Simulation summary

| crystal | space group | system | method | volume [Å³ per atom] | experiment |
|---|---|---|---|---|---|
| Ta6NbC7 | Immm | (001) plane strained biaxially by +0.5% | DFT-r2SCAN | 11 | - |
| TiCoPtAl | P4mm | - | SCAN | 13 | - |
| NbSi3C2Ge2 | P3m1 | - | DFT (LDA) | 14 | - |
| ZrTi3O8 | P-4m2 | -1.2% biaxial strain in the (110) plane | DFT-PBE | 12 | - |
| In2GaN3 | P-3m1 | (10-10) plane strained biaxially by +2.25% | GFN1-xTB (tight binding) | 13 | - |
| Sc2PbHfO6 | R-3 | at 3 GPa | PBEsol+SOC | 14 | - |
| BiRuAl2O6 | R3 | - | SevenNet-l3i5 (machine-learned potential) | 11 | - |
| P3Sb | Pm | - | DFT-PBEsol | 20 | - |
| Ba2ZrSnO6 | P4/mmm | uniaxial [001] strain of -2% | DFT-PBEsol | 14 | - |
| cadmium antimonide | Pbca | (001) plane strained biaxially by +0.5% | PET-OMAD-S (machine-learned potential) | 28 | unstrained CdSb (Pbca): volume = 28.46 Å³/atom (diffraction) |
| ordered Sc0.5Al0.5N | C2/m | - | DFT-PBE | 10 | - |
| PbSnF2Br2 | P4mm | - | PET-MAD-S 1.6 (machine-learned potential) | 22 | - |
| Cd2Hg2SSeTe2 | Pmm2 | - | DFT-PBE | 32 | - |
| cubic perovskite KBiO3 | Pm-3m | - | DFT-PBE | 16 | - |
| Ba2ZnSb2 | Ibam | -0.5% biaxial strain in the (001) plane | PET-MAD-S 1.6 (machine-learned potential) | 36 | unstrained Ba2ZnSb2 (Ibam): volume = 35.37 Å³/atom (200 K, diffraction) |
| B2 PdAl | Pm-3m | P = 20 GPa | rSCAN | 13 | - |
| orthorhombic NiGe | Pnma | - | DFT-PBE | 14 | volume = 13.40 Å³/atom (diffraction) |
| Bi2SSeTe | R3m | - | PBE+D3(BJ) | 29 | - |
| wurtzite CdTe | P63mc | - | DFT-r2SCAN | 35 | CdTe (F-43m): volume = 34.01 Å³/atom (diffraction) |
| In4AlP2As3 | R3m | - | r2SCAN+D3(BJ) | 26 | - |
| B2 CoGa | Pm-3m | +1.6% uniaxial strain along [111] | DFT-PBE | 12 | unstrained CoGa (Pm-3m): volume = 11.98 Å³/atom (diffraction) |
| Ga4AlAsSb4 | Cm | - | DFT (LDA) | 27 | - |
| zinc silicon nitride | R3m | - | PET-MAD-S 1.6 (machine-learned potential) | 10 | - |
| RuCo3Si8 | C2/m | at 1.5 GPa | GFN1-xTB (tight binding) | 14 | - |